According to Boltzmann equation in r2SCAN, HgGa4As4S [R3m] has a r2SCAN BTE coherent share of κ_lat at 300 K of 2.00 %, a κL anisotropy (max/min) at 300 K from the r²SCAN phonon BTE of 4.23, a κ_lat along the lowest-conductivity axis (T = 300 K, BTE, r²SCAN) of 1.90 W m⁻¹ K⁻¹, a mean relative spectral width of the phonon modes at 300 K from Boltzmann transport theory at the r²SCAN level of 1.40 % and a κl,avg at T = 300 K (r²SCAN) of 6 W m⁻¹ K⁻¹.
According to Boltzmann equation in r2SCAN+rVV10, ZnAlSbTe [R3m] has a r2SCAN BTE coherent share of κ_lat at 300 K of 0.28 %, a κL anisotropy (max/min) at 300 K from the r²SCAN phonon BTE of 1.08, a κ_lat along the lowest-conductivity axis (T = 300 K, BTE, r²SCAN) of 15.71 W m⁻¹ K⁻¹, a mean relative spectral width of the phonon modes at 300 K from Boltzmann transport theory at the r²SCAN level of 0.66 % and an average lattice thermal conductivity at 300 K (r2SCAN+rVV10) of 16.5 W m⁻¹ K⁻¹.
According to Boltzmann equation in r2SCAN, NdZnAsO [P4/nmm] has a r2SCAN BTE coherent share of κ_lat at 300 K of 2.10 %, a κL anisotropy (max/min) at 300 K from the r²SCAN phonon BTE of 2.63, a r2SCAN phonon thermal conductivity κph in the direction of poorest heat conduction at 300 K of 2.96 W m⁻¹ K⁻¹, a mean relative spectral width of the phonon modes at 300 K from Boltzmann transport theory at the r²SCAN level of 1.85 % and a BTE-calculated mean phonon thermal conductivity κph at 300 K using the r²SCAN functional of 6.18 W m⁻¹ K⁻¹.
At the Boltzmann equation in r2SCAN+rVV10 level, Ra5CrN5 [C2/m] shows a r2SCAN BTE coherent share of κ_lat at 300 K of 6.09 %, a κL anisotropy (max/min) at 300 K from the r²SCAN phonon BTE of 2.53, a κ_lat along the lowest-conductivity axis (T = 300 K, BTE, r²SCAN) of 1.10 W m⁻¹ K⁻¹, a mean relative spectral width of the phonon modes at 300 K from Boltzmann transport theory at the r²SCAN level of 2.53 % and an average lattice thermal conductivity at 300 K (r2SCAN+rVV10) of 2.13 W m⁻¹ K⁻¹.
At the Boltzmann equation in r2SCAN+rVV10 level, InTe [P63/mmc] shows a r2SCAN BTE coherent share of κ_lat at 300 K of 0.48 %, a κL anisotropy (max/min) at 300 K from the r²SCAN phonon BTE of 5.87, a κ_lat along the lowest-conductivity axis (T = 300 K, BTE, r²SCAN) of 1.32 W m⁻¹ K⁻¹, a mean relative spectral width of the phonon modes at 300 K from Boltzmann transport theory at the r²SCAN level of 1.11 % and a BTE-calculated mean phonon thermal conductivity κph at 300 K using the r²SCAN functional of 5.59 W m⁻¹ K⁻¹. In experiments on InTe (I4/mcm), the thermal conductivity is 0.5 W/(m K) (300 K, lattice part, approximate).
According to Boltzmann equation in r2SCAN, Mn2AlCr3S8 [R-3m] has a r2SCAN BTE coherent share of κ_lat at 300 K of 1.70 % and a mean relative spectral width of the phonon modes at 300 K from Boltzmann transport theory at the r²SCAN level of 0.66 %.
According to Boltzmann equation in r2SCAN, OsAs4 [C2/m] has a r2SCAN BTE coherent share of κ_lat at 300 K of 0.17 %, a κL anisotropy (max/min) at 300 K from the r²SCAN phonon BTE of 1.44, a κ_lat along the lowest-conductivity axis (T = 300 K, BTE, r²SCAN) of 21.59 W m⁻¹ K⁻¹, a mean relative spectral width of the phonon modes at 300 K from Boltzmann transport theory at the r²SCAN level of 0.29 % and a κl,avg at T = 300 K (r²SCAN) of 26.4 W m⁻¹ K⁻¹.
At the Boltzmann equation in r2SCAN level, GaAl2N3 [Cm] shows a r2SCAN BTE coherent share of κ_lat at 300 K of 0.10 %, a κL anisotropy (max/min) at 300 K from the r²SCAN phonon BTE of 1.48, a κ_lat along the lowest-conductivity axis (T = 300 K, BTE, r²SCAN) of 105.81 W m⁻¹ K⁻¹, a mean relative spectral width of the phonon modes at 300 K from Boltzmann transport theory at the r²SCAN level of 0.26 % and a κl,avg at T = 300 K (r²SCAN) of 129.26 W m⁻¹ K⁻¹.
At the Boltzmann equation in r2SCAN level, GeSi2O6 [C2/c] shows a r2SCAN BTE coherent share of κ_lat at 300 K of 11.64 %, a κL anisotropy (max/min) at 300 K from the r²SCAN phonon BTE of 1.62, a κ_lat along the lowest-conductivity axis (T = 300 K, BTE, r²SCAN) of 2.93 W m⁻¹ K⁻¹, a mean relative spectral width of the phonon modes at 300 K from Boltzmann transport theory at the r²SCAN level of 2.67 % and a κl,avg at T = 300 K (r²SCAN) of 4.01 W m⁻¹ K⁻¹.
At the Boltzmann equation in r2SCAN level, zincospiroffite (Zn2Te3O8) shows a r2SCAN BTE coherent share of κ_lat at 300 K of 24.62 %, a κL anisotropy (max/min) at 300 K from the r²SCAN phonon BTE of 1.50, a κ_lat along the lowest-conductivity axis (T = 300 K, BTE, r²SCAN) of 1.51 W m⁻¹ K⁻¹, a mean relative phonon linewidth at 300 K (r2SCAN) of 3.7 % and a κl,avg at T = 300 K (r²SCAN) of 1.8 W m⁻¹ K⁻¹.
According to Boltzmann equation in r2SCAN, HfMoSb4 [Cm] has a r2SCAN BTE coherent share of κ_lat at 300 K of 0.69 % and a mean relative spectral width of the phonon modes at 300 K from Boltzmann transport theory at the r²SCAN level of 0.62 %.
According to Boltzmann equation in r2SCAN, CsYZnTe3 [Cmcm] has a r2SCAN BTE coherent share of κ_lat at 300 K of 9.50 %, a κL anisotropy (max/min) at 300 K from the r²SCAN phonon BTE of 3.88, a r2SCAN phonon thermal conductivity κph in the direction of poorest heat conduction at 300 K of 0.397 W m⁻¹ K⁻¹, a mean relative spectral width of the phonon modes at 300 K from Boltzmann transport theory at the r²SCAN level of 2.75 % and a BTE-calculated mean phonon thermal conductivity κph at 300 K using the r²SCAN functional of 0.96 W m⁻¹ K⁻¹.
According to Boltzmann equation in r2SCAN, cristobalite-type BPO4 has a r2SCAN BTE coherent share of κ_lat at 300 K of 0.40 %, a κL anisotropy (max/min) at 300 K from the r²SCAN phonon BTE of 1.15, a r2SCAN phonon thermal conductivity κph in the direction of poorest heat conduction at 300 K of 47.9 W m⁻¹ K⁻¹, a mean relative spectral width of the phonon modes at 300 K from Boltzmann transport theory at the r²SCAN level of 0.64 % and a BTE-calculated mean phonon thermal conductivity κph at 300 K using the r²SCAN functional of 52.64 W m⁻¹ K⁻¹.
According to Boltzmann equation in r2SCAN, AlF3 [Cmcm] has a r2SCAN BTE coherent share of κ_lat at 300 K of 8.51 %, a r2SCAN anisotropy ratio (max/min) of the lattice thermal conductivity κL at 300 K of 1.54, a r2SCAN phonon thermal conductivity κph in the direction of poorest heat conduction at 300 K of 8.71 W m⁻¹ K⁻¹, a mean relative phonon linewidth at 300 K (r2SCAN) of 1.2 % and a BTE-calculated mean phonon thermal conductivity κph at 300 K using the r²SCAN functional of 10.73 W m⁻¹ K⁻¹. Experiment gives AlF3 (phase not stated) a thermal conductivity of 0.31 W/(m K) (cross-plane, 0.194-0.544 um film on sapphire).
According to Boltzmann equation in r2SCAN+rVV10, SnS2 [R-3m] has a r2SCAN BTE coherent share of κ_lat at 300 K of 1.31 %, a mean relative spectral width of the phonon modes at 300 K from Boltzmann transport theory at the r²SCAN level of 1.88 % and an average lattice thermal conductivity at 300 K (r2SCAN+rVV10) of 10.2 W m⁻¹ K⁻¹. As measured, SnS2 (P-3m1) has a thermal conductivity of 3.45 W/(m K) (nanostructure, 16 nm, in the basal plane, 295 K, microfabricated thermoelectric measurement platform).
At the Boltzmann equation in r2SCAN+rVV10 level, chalcopyrite AgGaSe2 [I-42d] shows a r2SCAN BTE coherent share of κ_lat at 300 K of 20.00 %, a κL anisotropy (max/min) at 300 K from the r²SCAN phonon BTE of 1.13, a κ_lat along the lowest-conductivity axis (T = 300 K, BTE, r²SCAN) of 0.62 W m⁻¹ K⁻¹, a mean relative spectral width of the phonon modes at 300 K from Boltzmann transport theory at the r²SCAN level of 5.60 % and an average lattice thermal conductivity at 300 K (r2SCAN+rVV10) of 0.67 W m⁻¹ K⁻¹. In experiments on it, the thermal conductivity is 1.1 W/(m K) (295 K, earlier value).